crystal & space group & system & method & remark & magnetic moment [μB per atom] & experiment \\
\hline
tetragonal Fe$_2$CoIn & P4/mmm, No. 123 & - & revTPSS & - & 1.64 & - \\
tetragonal CaMnBi$_2$ & P4/nmm, No. 129 & [110], [001] shear strain component = +3% & DFT (r2SCAN) & not the ground state & 1.09 & - \\
orthorhombic PtNi$_5$ & Cmmm, No. 65 & - & BLYP & - & 0.60 & - \\
orthorhombic CoPd$_2$Ni$_3$ & Amm2, No. 38 & ε$_{biax}$ = -3.6% in the (001) plane & DFT (r2SCAN) & - & 0.79 & - \\
tetragonal Re$_3$Mn$_3$In$_2$C$_2$ & P4mm, No. 99 & ε$_{biax}$ = +1% in the (110) plane & DFT (r2SCAN) & not the ground state & 1.03 & - \\
MnFeTe2 & P-3m1 & -1% biaxial strain in the (0001) plane & DFT-PBE & - & 1.15 & - \\
triclinic CuFePt$_2$F$_{12}$ & P$\bar{1}$, No. 2 & ε_[100] = -1.5%, uniaxial & DFT-PBEsol & - & 0.31 & - \\
rhombohedral LiDySe$_2$ & R$\bar{3}$m, No. 166 & - & DFT-PBEsol & - & 1.25 & - \\
Ni & Fm-3m & spins ferromagnetic & AM05 & - & 0.64 & Ni (Fm-3m): saturation moment per atom 0.6 μB (bulk) \\
VMoS2Se2 & P3m1 & - & PBE+D3(BJ) & - & 0.13 & - \\
orthorhombic IrCo$_2$ & Immm, No. 71 & ε$_{biax}$ = +4.5% in the (010) plane & WC & - & 0.00 & - \\
orthorhombic Ba$_4$Co$_2$Sb$_2$O$_9$ & Fmmm, No. 69 & - & PBE+U & - & 0.29 & - \\
trigonal CrNiSe$_2$ & P$\bar{3}$m1, No. 164 & ε_[1$\bar{1}$00] = +1.6%, uniaxial & DFT-PBE & - & 0.56 & - \\
CdFeO2 & P4/mmm & at 4.5 GPa & PW91+U & - & 0.99 & - \\
tau-boride Ti$_3$Ni$_{20}$B$_6$ & - & - & DFT-PBE & - & 0.00 & - \\
tetragonal IrCoAl$_2$ & P4/mmm, No. 123 & ε_[100] = +2.4%, uniaxial & DFT (r2SCAN) & - & 0.09 & - \\
monoclinic CuZn$_3$O$_4$ & C2/m, No. 12 & - & DFT (LDA) & - & 0.11 & - \\
TaCoW2 & F-43m & +1% biaxial strain in the (001) plane & DFT-PBEsol & not the ground state & 0.39 & - \\
CoAlNi & P3m1 & - & DFT-PBEsol & doubtful & 0.38 & - \\
tetragonal Fe$_5$B$_2$P & I4/mcm, No. 140 & - & DFT (LDA) & - & 0.83 & net moment 1.07 μB/atom (with about 12% of the phosphorus replaced by boron, at 2 K, by magnetometry, on a single crystal) \\
orthorhombic KNaFe$_4$As$_4$ & Cmmm, No. 65 & ↑↓↑↓ spin stacking of (001) planes & DFT (LDA) & - & 0.18 & - \\
BaFe9As2P3 & P63/mmc & - & DFT-PBE & - & 0.76 & - \\
orthorhombic manganese silicon nitride (MnSiN$_2$) & Pna2$_1$, No. 33 & ε$_{biax}$ = +0.5% in the (010) plane & DFT-PBEsol & - & 0.00 & - \\
rhombohedral TiCoCl$_6$ & R3, No. 146 & - & optB88-vdW & - & 0.38 & - \\
rhombohedral Co$_2$NiCu$_2$ & R3m, No. 160 & ε$_{biax}$ = -1.5% in the (0001) plane & DFT (LDA) & - & 0.71 & - \\
tetragonal Fe$_6$CoNi$_5$ & P4/mmm, No. 123 & ε$_{biax}$ = +3% in the (001) plane & WC & - & 1.72 & - \\
orthorhombic TiCoPtAl & Pmmm, No. 47 & - & DFT-PBE & - & 0.22 & - \\
hexagonal ScMn$_6$Sn$_6$ & P6/mmm, No. 191 & FM ordering & DFT-PBEsol & - & 0.98 & - \\
MnCuZnAl & P4mm & +3.38% shear strain between [100] and [001] & DFT-PBEsol & - & 0.60 & - \\
Fe4Pt5Ni7 & P-4m2 & - & DFT-PBEsol & - & 1.17 & - \\
cubic cobalt (Co) & Fm$\bar{3}$m, No. 225 & - & DFT (LDA) & - & 1.55 & saturation moment per atom 1.7 μB (fcc, approximate value) \\
cubic MoCo$_3$ & Pm$\bar{3}$m, No. 221 & - & rSCAN & - & 0.29 & - \\